* Ga6AlN3As4 (#44): PBEsol formation energy per atom -0.19 eV per atom
* calcium orthostannate (#62): MACE-MPA-0 (machine-learned potential) formation energy per atom -2.55 eV per atom
* Y2Zn2In (P4/mbm): r²SCAN formation energy per atom -0.53 eV per atom
* CsRb3S2 (#115): vdW-DF-C09 formation energy per atom -1.31 eV per atom
* In2NbVO8 (#3): PBEsol formation energy per atom -2.20 eV per atom
* SiSn (#225): r²SCAN formation energy per atom 0.43 eV per atom
* Ti3Cu4 (I4/mmm): LAK (remark: doubtful: it includes the strain energy of another functional's geometry) formation energy per atom -0.09 eV per atom; vs observed: formation enthalpy = -68 kJ/mol (calorimetry)
* Mg4RuCu3 (#123): r²SCAN formation energy per atom 0.00 eV per atom